{"formula": "V2FeAg2RbO8", "sg": "P-3", "case": "neutral interstitial Fe, supercell of 42 atoms", "xc": "HSE06", "remark": "not the ground state; doubtful", "computed widest DOS gap near the Fermi level E_F [eV]": 0.778}
{"formula": "rocksalt tin(II) telluride", "sg": "Fm-3m", "xc": "HISS", "computed widest DOS gap near the Fermi level E_F [eV]": 0.343, "computed E_LUMO − E_HOMO [eV]": 0.343, "measured": "band gap 0.18 eV (NaCl type, 300 K)"}
{"formula": "Al2InP3", "sg": "Cc", "case": "substitutional As impurity at the P site (site 3 of 3), 1-in-24 replacement", "xc": "HSE06", "remark": "doubtful: the cell isn't fully relaxed", "computed widest DOS gap near the Fermi level E_F [eV]": 2.287, "computed E_LUMO − E_HOMO [eV]": 2.287}
{"formula": "Ga2InTeSe2", "sg": "P3m1", "case": "neutral vacant Ga site (next to 1 In and 3 Se), supercell of 48 atoms", "xc": "r2SCAN+D3(BJ)", "remark": "doubtful", "computed widest DOS gap near the Fermi level E_F [eV]": 0.504}
{"formula": "Rb2NiCl5", "sg": "I4mm", "case": "Ba substituting for Rb, 1 in 8", "xc": "HSE06", "computed widest DOS gap near the Fermi level E_F [eV]": 0.940, "computed E_LUMO − E_HOMO [eV]": 0.228, "total magnetic moment per cell [Bohr magnetons]": 5, "maximum spin magnetic moment on a single atom [Bohr magnetons]": 1.483}
{"formula": "InAuTe2", "sg": "Pbcn", "xc": "rVV10", "computed widest DOS gap near the Fermi level E_F [eV]": 0.755, "computed E_LUMO − E_HOMO [eV]": 0.755}
{"formula": "ordered Ga0.375Al0.625As0.75Sb0.25", "sg": "Cm", "case": "substitutional Si impurity at the Sb site (next to 3 Al and 1 Ga), 1-in-6 replacement", "xc": "HSE06", "remark": "doubtful", "computed widest DOS gap near the Fermi level E_F [eV]": 0.660}
{"formula": "Pd3U3Sb4", "sg": "I-43d", "xc": "HISS", "computed widest DOS gap near the Fermi level E_F [eV]": 1.173, "computed E_LUMO − E_HOMO [eV]": 1.173, "maximum spin magnetic moment on a single atom [Bohr magnetons]": 1.970}
{"formula": "FeGe5N6O3", "sg": "P1", "case": "large pair separation", "xc": "r2SCAN+rVV10", "computed widest DOS gap near the Fermi level E_F [eV]": 0.958, "computed E_LUMO − E_HOMO [eV]": 0.130}
{"formula": "K2WO3S", "sg": "P-1", "xc": "optB86b-vdW", "computed widest DOS gap near the Fermi level E_F [eV]": 3.555, "computed E_LUMO − E_HOMO [eV]": 3.555}
{"formula": "Cs2NaLuAt6", "sg": "Fm-3m", "case": "neutral Na-on-At antisite, 30-atom cell", "xc": "HSE06", "computed widest DOS gap near the Fermi level E_F [eV]": 2.196, "computed E_LUMO − E_HOMO [eV]": 0.693}
{"formula": "ordered Mg0.5Zn0.5Se", "sg": "Pmc21", "case": "substitutional Cl impurity at the Se site (site 2 of 2), 1-in-16 replacement", "xc": "HSE06", "computed widest DOS gap near the Fermi level E_F [eV]": 2.794, "computed E_LUMO − E_HOMO [eV]": 0.000}
{"formula": "ordered Sr0.5Ca0.5TiN2", "sg": "P4mm", "case": "neutral vacant Ti site (site 1 of 2), supercell of 32 atoms", "xc": "LDA", "remark": "doubtful: the moment doesn't fit the electron count, so bands are partly filled on this k-mesh", "computed widest DOS gap near the Fermi level E_F [eV]": 0.787, "computed E_LUMO − E_HOMO [eV]": 0.000}
{"formula": "ZrHg3S2Cl6", "sg": "P21/c", "xc": "r2SCAN", "computed widest DOS gap near the Fermi level E_F [eV]": 3.171, "computed E_LUMO − E_HOMO [eV]": 3.171}
{"formula": "In5Ga3N8", "sg": "Pm", "xc": "LDA", "computed widest DOS gap near the Fermi level E_F [eV]": 0.331, "computed E_LUMO − E_HOMO [eV]": 0.331}
{"formula": "silicon dioxide (SiO2)", "sg": "Im-3m", "xc": "PBEsol+SOC", "computed widest DOS gap near the Fermi level E_F [eV]": 5.579, "computed E_LUMO − E_HOMO [eV]": 5.579, "measured": "SiO2 (amorphous, fused silica): band gap 8.7 eV"}
{"formula": "Sn3S3Se2Te", "sg": "P1", "case": "Bi substituting for Te, 1 in 4", "xc": "HSE06+D3(BJ)", "computed widest DOS gap near the Fermi level E_F [eV]": 0.460, "computed E_LUMO − E_HOMO [eV]": 0.000}
{"formula": "HfGeSi2O8", "sg": "Cmm2", "xc": "HSE06", "computed widest DOS gap near the Fermi level E_F [eV]": 4.703, "computed E_LUMO − E_HOMO [eV]": 4.703}
{"formula": "Mg2K2Si2O7", "sg": "P-31m", "case": "neutral vacant Si site, supercell of 39 atoms", "xc": "DD-r2SCANH", "remark": "doubtful", "computed widest DOS gap near the Fermi level E_F [eV]": 3.485}
{"formula": "ZnCa5O6", "sg": "C2/m", "case": "substitutional In impurity at the Ca site (site 3 of 3), 1-in-20 replacement", "xc": "r2SCAN", "computed widest DOS gap near the Fermi level E_F [eV]": 3.468, "computed E_LUMO − E_HOMO [eV]": 0.000}
{"formula": "Ca2SiS4", "sg": "Fddd", "case": "Ag substituting for Ca, 1 in 8", "xc": "r2SCAN+D3(BJ)-ATM", "computed widest DOS gap near the Fermi level E_F [eV]": 2.444, "computed E_LUMO − E_HOMO [eV]": 0.358}
{"formula": "Cd3Mg3S2Se4", "sg": "Cm", "case": "substitutional Sb impurity at the Se site (site 2 of 4), 1-in-12 replacement", "xc": "HSE06", "remark": "doubtful", "computed widest DOS gap near the Fermi level E_F [eV]": 0.731}
{"formula": "MgCd7SSe7", "sg": "P3m1", "xc": "MN15", "computed widest DOS gap near the Fermi level E_F [eV]": 2.792, "computed E_LUMO − E_HOMO [eV]": 2.792}
{"formula": "beryllium selenide (BeSe)", "case": "substitutional As impurity at the Se site in a sheet, with 3.12% arsenic", "xc": "HSE06", "computed widest DOS gap near the Fermi level E_F [eV]": 3.526, "computed E_LUMO − E_HOMO [eV]": 0.000}
{"formula": "ordered In0.5Ga0.5P", "sg": "R3m", "xc": "MGGAC", "computed widest DOS gap near the Fermi level E_F [eV]": 1.838, "computed E_LUMO − E_HOMO [eV]": 1.838, "measured": "In0.5Ga0.5P (phase not stated): band gap 1.8 eV"}
{"formula": "Ga2AlN3", "sg": "P-4m2", "xc": "PBEsol+D3", "computed widest DOS gap near the Fermi level E_F [eV]": 2.516, "computed E_LUMO − E_HOMO [eV]": 2.516, "measured": "Ga2AlN3 (alloy, P63mc): band gap 4.09 eV (film, photoluminescence peak)"}
{"formula": "ordered In0.25Al0.75P", "sg": "R3m", "case": "neutral vacant P site (site 3 of 4), supercell of 32 atoms", "xc": "HISS", "computed widest DOS gap near the Fermi level E_F [eV]": 0.643, "computed E_LUMO − E_HOMO [eV]": 0.000}
{"formula": "Rb2KAu3Bi2", "sg": "R-3m", "xc": "LAK", "computed widest DOS gap near the Fermi level E_F [eV]": 1.235, "computed E_LUMO − E_HOMO [eV]": 1.235}
{"formula": "Cs2AsBr5", "sg": "I4mm", "xc": "HSE06", "computed widest DOS gap near the Fermi level E_F [eV]": 3.478, "computed E_LUMO − E_HOMO [eV]": 3.478}
{"formula": "LiScRhSb", "sg": "F-43m", "case": "neutral Rh-on-Li antisite, 64-atom cell", "xc": "HSE06", "remark": "doubtful", "computed widest DOS gap near the Fermi level E_F [eV]": 0.687, "computed E_LUMO − E_HOMO [eV]": 0.687}
{"formula": "ordered In0.375Ga0.25Al0.375P", "sg": "Pm", "case": "neutral Ga-on-Al antisite (site 3 of 3), supercell of 32 atoms", "xc": "HSE06", "computed widest DOS gap near the Fermi level E_F [eV]": 2.016, "computed E_LUMO − E_HOMO [eV]": 2.016}
{"formula": "hexagonal lutetium trihydride", "xc": "HSE06", "computed widest DOS gap near the Fermi level E_F [eV]": 0.201, "computed E_LUMO − E_HOMO [eV]": 0.201}